DFT results

- TiNbNi4Al2 (P4/mmm), on the lattice of TiNbRu4Al2: GGA-PBE mean NN distance 2.655 Å, average of the 8 shortest interatomic distances from the Ni site 2.658 Å
- CuSe (P4/nmm): r2SCAN+D3(BJ) mean atomic volume 18.6 Å³/atom; vs observed: CuSe (P63/mmc): volume 19.31 Å³/atom (diffraction)
- ordered Hg0.5Zn0.5Se (#156), strained +3% in shear between [11-20] and [1-100]: GGA-PBEsol mean NN distance 2.500 Å, shortest center-to-vertex distance in the Se coordination polyhedron 2.442 Å, distance from Se to its farthest first-shell neighbor 2.629 Å
- CaMg2Sb2 (#164), under uniaxial strain of +1% in the [11-20] direction, other dimensions fixed: GW (G0W0 from LDA) calculated band gap 1.34 eV
- Ru2Co5Ge2Si2 (#156): GGA-PBEsol electronic density of states near the Fermi level (within about 0.4 eV) 1.022 states/eV per atom, near-EF spin polarization -18.27 %, highest spin moment of any atom 1.233 μB
- ZrTaSi2 (P4/mmm): r²SCAN θD from the mean sound velocity 369.2 K
- CaSrSn2O6 (#121): HSE06@PBE calculated minimum direct band gap 3.287 eV
- Nb4BCTe2 (#164): GGA-PBEsol electronic density of states near the Fermi level (within about 0.2 eV) 0.517 states/eV per atom